Calculated properties

r²SCAN gives ScNaTe2 in R3m, No. 160 a heat of formation of -1.35 eV atom⁻¹.
SOGGA gives PtPb2 in Fm-3m, No. 225 a calculated VBM–CBM gap of 0.00 eV.
PET-OMat-S (machine-learned potential) gives TiIrAl5 in P4/mmm, No. 123 a lowest Γ-point phonon frequency excluding acoustic modes (imaginary reported as negative) of 139.6 cm^-1.
SevenNet-0 (machine-learned potential) predicts that B20 RuGe in P2_13, No. 198 (+1% uniaxial strain along [110], other dimensions held) has a lowest Γ-point phonon frequency excluding acoustic modes (imaginary reported as negative) of 67.13 cm^-1.
vdW-DF-cx predicts that Mg3HgS4 in P-43m, No. 215 (+1% biaxial strain in the (110) plane) has a calculated min. direct gap of 2.007 eV.
GGA-PBEsol predicts that Pt6SnPb5 in R32, No. 155 (-1.5% biaxial strain in the (0001) plane) has a DOS near E_F (about ±0.4 eV) of 0.442 states/eV per atom, an E_strain of 6.546 meV per atom and a direction-averaged in-plane stress σ_ip (positive for tension) of -3.254 GPa.
Experimentally, unstrained CeO2 (Fm-3m) has a volume of 13.18 Å³/atom (298 K, diffraction). optPBE-vdW gives ceria (CeO2) in Fm-3m (+1.5% biaxial strain in the (111) plane) an average volume per atom of 13.9 Å3/atom.
DD-r2SCANH predicts that NaLi3TiS4 in P-43m has a calculated VBM–CBM gap of 4.89 eV.
DD-PBE0 predicts that Bi2O2Se in I4/mmm, No. 139 has a calculated min. direct gap of 1.800 eV.
GGA-PBEsol gives NaLaVO4 in P4/nmm, No. 129 (remark: not the ground state) a calculated VBM–CBM gap of 0.00 eV.
When Ca2SiO4 (I4/mmm) is measured, a = 3.564, c = 11.66 Å (α_HP). When Ca2SiO4 (β, P21/c) is measured, the density is 3.28 g/cm³ (293 K). HSE predicts that K2NiF4-type Ca2SiO4 has an a-axis lattice constant of 3.567 Å, a c of 11.62 Å, a crystallographic density D_x of 3.868 g/cc, an average nearest-neighbor distance of 1.940 Å, a distance from silicon to the closest atom in its first coordination shell of 1.783 Å and a longest Si–neighbour distance in the first coordination sphere of 1.801 Å.
r2SCAN+rVV10 gives CaCdSn3O8 in Cm a heat of formation of -2.06 eV atom⁻¹.